compound & symmetry & case & functional & remark & result & experimental value \\
\hline
WMo3Se4Te4 & Imm2 & +2.25% biaxial strain in the (010) plane & rVV10 & - & longest distance from W to its first shell of neighbours 2.784 Å; strain normal to the (010) plane -1.245 % & - \\
KEuHfWO$_{6}$ & F$\bar{4}$3m, No. 216 & pressurized to 6 GPa & PW91+U & - & net magnetic moment 0.7 μB per atom & - \\
wurtzite MgO & - & fixed ZnO cell & PBE+D3(BJ) & - & mean electron effective mass 0.35 electron masses & - \\
ordered MoSe$_{0.5}$Te$_{1.5}$ & P3m1, No. 156 & +1.5% (0001) biaxial strain & HSE06@PBE & - & calculated band gap 0.8 eV & - \\
ordered W$_{0.5}$Mo$_{0.5}$O$_{3}$ & - & two-dimensional (2D) nanosheet, +2% in-plane biaxial strain & DFT (PBE) & doubtful & ionization potential 8.6 eV & - \\
CdHgZn6S8 & P3m1 & - & HSE06@PBE & - & calculated band gap 1.8 eV & - \\
ordered Ta$_{0.5}$Nb$_{0.5}$N & Amm2, No. 38 & -0.5% axial strain in the [100] direction & r2SCAN meta-GGA & - & longest distance from N to its first shell of neighbours 2.229 Å; mean transverse strain 0.096 % & - \\
SnPt$_{3}$S$_{4}$ & Pmmm, No. 47 & - & DFT (PBE) & - & density of states within about 0.2 eV of the Fermi level 0.173 states/eV per atom & - \\
Al$_{8}$C$_{3}$Si$_{3}$ & Cm, No. 8 & - & RPBE & - & density of states within about 0.4 eV of the Fermi level 0.188 states/eV per atom & - \\
RuPd & R$\bar{3}$m, No. 166 & - & SevenNet-0 (machine-learned potential) & - & formation energy 0.2 eV per atom & - \\
Ruddlesden-Popper Ba$_{3}$Zr$_{2}$S$_{7}$ & I4/mmm, No. 139 & - & DFT (PBE) & - & volume 27 Å³ per atom & volume = 26.55 Å³/atom (295 K, diffraction) \\
cubic Mg$_{2}$Si & - & - & vdW-DF-cx & - & shear modulus (Hill average) 46.27 GPa; Young's modulus (Hill average) 109.9 GPa; elastic constant C11 121.3 GPa; elastic constant C12 27.28 GPa; elastic constant C44 45.78 GPa & shear modulus = 47.6 GPa (single crystal, isotropic average of measured single-crystal elastic constants), Young's modulus = 120 GPa (antifluorite), C11 = 121 GPa, C12 = 22 GPa (single crystal, 298 K, adiabatic), C44 = 46.4 GPa (sound velocities) \\
CdPb$_{3}$Cu$_{2}$O$_{6}$ & P4mm, No. 99 & fixed CdSn$_{3}$Cu$_{2}$O$_{6}$ cell & rev-vdW-DF2 & - & net magnetic moment 0.0 μB per atom & - \\
MgCuPCl & Pmm2 & at 1.5 GPa & DFT (PBE) & - & longest distance from Mg to its first shell of neighbours 2.473 Å; change in volume -4.785 % & - \\
SnBr4 & P-43m & - & r²SCAN+D3(BJ) & - & lattice constant a 5.670 Å; density 3.992 g/cm³; mean distance to the nearest neighbour 2.456 Å & SnBr4 (P21/c): density = 3.7 g/cm³ (298 K) \\
Ba$_{4}$BiAsSb$_{2}$O$_{12}$ & I4/mmm, No. 139 & - & DFT (PBEsol) & - & calculated band gap 0.0 eV & - \\
RbCr8O16 & P-1 & - & r2SCAN meta-GGA & - & net magnetic moment 0.7 μB per atom & - \\
BeZnSeTe & P3m1 & - & DFT (PBE) & - & bulk modulus 56 GPa & - \\
AlCl3 & C2/m & -1% biaxial strain in the (001) plane & PBE+D3(BJ) & - & lattice constant a 5.872 Å; lattice constant b 10.16 Å; lattice constant c 6.164 Å; density 2.533 g/cm³; mean distance to the nearest neighbour 2.322 Å; shortest distance from Cl to its first shell of neighbours 2.321 Å & AlCl3 (C2/m): a = 5.914, b = 10.234, c = 6.148 Å (diffraction structure refinement, on the paper's own axes); unstrained AlCl3 (C2/m): density = 2.44 g/cm³ (288 to 298 K) \\
WC-type TaC & P$\bar{6}$m2, No. 187 & - & r2SCAN meta-GGA & - & lowest optical phonon at the zone centre (negative if imaginary) 484.8 cm⁻¹ & - \\
HfGeSi4N8 & Pm & +1.2% biaxial strain in the (001) plane & DFT (PBEsol) & doubtful & hole mass (harmonic mean over directions) 1.393 m_e & - \\
MnFe$_{2}$Co & C2/m, No. 12 & under uniaxial strain of -3.6% in the [100] direction, other dimensions fixed & SevenNet-0 (machine-learned potential) & doubtful: it relaxed to a cell whose proportions differ from the given one's by over 8% & energy relative to the unstrained cell 15.30 meV/atom; uniaxial stress, positive in tension -12.65 GPa & - \\
CuAl2-type CrSb$_{2}$ & - & collinear AFM, moments changing sign from one (110) plane to the next & rSCAN & doubtful: it includes the strain energy of another functional's geometry & energy relative to the ferromagnetic start 0.74 meV per Cr atom & - \\
Sb2Se3 & - & sheet & HSE06@PBE & - & calculated band gap 1.3 eV & - \\
BaMnO$_{3}$ & R3m, No. 160 & - & r2SCAN meta-GGA & - & volume 13 Å³ per atom & BaMnO3 (P63/mmc): volume = 13.54 Å³/atom (diffraction) \\
Hg$_{2}$ZnTe$_{3}$ & Imm2, No. 44 & +1.5% (010) biaxial strain & DFT-LDA & - & volume 32 Å³ per atom & - \\
Li$_{2}$AgTl & Fm$\bar{3}$m, No. 225 & fixed Li$_{2}$AgSn cell & DFT (PBE) & - & mean distance to the nearest neighbour 2.827 Å; mean distance from the Tl site to its 8 nearest neighbours 2.827 Å & - \\
Ba$_{3}$SrTaNbS$_{9}$ & P3m1, No. 156 & - & DFT (PBEsol) & - & volume 27 Å³ per atom & - \\
ordered In$_{0.25}$Ga$_{0.5}$Al$_{0.25}$Sb & P1, No. 1 & P1 atomic arrangement with 56% mixed pairs & r2SCAN meta-GGA & - & formation energy -0.2 eV per atom & - \\
NaCu$_{3}$Cr$_{2}$F$_{12}$ & Cmmm, No. 65 & - & PBE+U & - & lattice constant a 6.711 Å; lattice constant b 7.243 Å; lattice constant c 9.504 Å & - \\
TiO2 & P3121 & +3.6% biaxial strain in the (0001) plane & DFT (PBEsol) & - & lattice constant a 5.918 Å; lattice constant c 5.967 Å; density 2.199 g/cm³; mean distance to the nearest neighbour 1.818 Å; shortest distance from Ti to its first shell of neighbours 1.818 Å; longest distance from Ti to its first shell of neighbours 1.818 Å & unstrained TiO2 (rutile, P42/mnm): density = 4.25 g/cm³ (synthetic) \\
AlBN2 & P3m1 & -1% uniaxial strain along [11-20] & HSEsol & - & calculated smallest direct gap 6.414 eV & - \\